[rev-vdW-DF2] NbC (I4/mmm), Ti substituting for Nb, under -0.8% of biaxial strain in the (001) plane, 1 in 16 (remark: doubtful: it includes the strain energy of another functional's geometry): substitution energy = -0.95 eV
[DFT-r2SCAN] ordered GeS₀.₅Se₀.₅, 2D sheet: calculated max. energy gap near EF = 1.242 eV, calculated energy separation between the highest filled and lowest empty states = 1.242 eV
[DFT-PBE] (001)-oriented NiWO₄ surface (P2/c, monoclinic), slab thickness = 5.0 Å: surface energy per unit area = 0.86 J m⁻²
[DFT-PBE] AgAlO2 (Pna21), (010) surface, 10.3 Å film (remark: doubtful: it includes the strain energy of another functional's geometry): surface energy per unit area = 1.28 J m⁻²
[DFT (LDA)] Li, slab cut parallel to the (110) plane, thickness t ≈ 7 Å: work function φ = 2.74 eV
[vdW-DF-cx] NaCl-type LiH, Na-on-Li substitution, 1 in every 27 substituted: substitution energy = 0.82 eV
[PET-OMat-S (machine-learned potential)] PdNiGe (Pmn2₁, orthorhombic), neutral missing Pd atom (site 2 of 2), 24-atom cell, chemical potentials of the pure elements: E_form = 0.94 eV
[LAK] Pb2SSe (R-3m), (11-20) surface, 8.5 Å film: calculated VBM–CBM gap = 1.61 eV; vs measured: bulk PbS0.5Se0.5 (alloy, Fm-3m): band gap 0.33 eV (300 K)